Calculated properties

ScAuGe in P63mc / MACE-MPA-0 (machine-learned potential) / volume 19 Å³/atom; vs expt.: volume 18.34 Å³/atom (diffraction)
MgHfZn$_{2}$ in Fm-3m, cubic / HSE06 hybrid DFT / volume 18 Å³/atom
MgS$_{2}$ in Pa-3, cubic / r2SCAN meta-GGA / volume 19 Å³/atom
PbZn3SSe3 in Cm / DFT (PBEsol) / volume 24 Å³/atom
Zr$_{2}$SnSSe$_{5}$ in P3m1, trigonal / HSE06+D3(BJ) / volume 24 Å³/atom
SnAgGe in F-43m, cubic / HSE06 hybrid DFT / volume 23 Å³/atom
CdSnGePAs in P1, triclinic / DFT-LDA / volume 23 Å³/atom
CuNiP in F-43m, cubic / DFT (PBEsol) / volume 12 Å³/atom
Ga$_{4}$P$_{3}$N in P6$_{3}$mc, hexagonal / r2SCAN meta-GGA / volume 18 Å³/atom
L10 NbIr, +0.8% biaxial strain parallel to (110) / r2SCAN meta-GGA / volume 16 Å³/atom; vs expt.: unstrained NbIr (P4/mmm): volume 15.65 Å³/atom (diffraction)
PtSe$_{2}$Br$_{6}$ in P-1, triclinic / vdW-DF3-opt2 / volume 30 Å³/atom
Al$_{5}$P$_{4}$As in Imm2, orthorhombic, at a pressure of 8 GPa / PBEsol+D3(BJ) / volume 19 Å³/atom
Ba$_{2}$Ga$_{3}$Si in P6/mmm, hexagonal, -1% biaxial strain parallel to (11-20) / PET-OMat-S (machine-learned potential) / volume 28 Å³/atom
CsSnCl$_{2}$Br in Cm, monoclinic / PET-MAD-S 1.6 (machine-learned potential) / volume 37 Å³/atom
Ir$_{2}$Si$_{3}$ in P6$_{3}$/mmc, hexagonal / PET-OMat-S (machine-learned potential) / volume 15 Å³/atom
Si$_{2}$GeC in Cm, monoclinic / PET-OMat-S (machine-learned potential) / volume 16 Å³/atom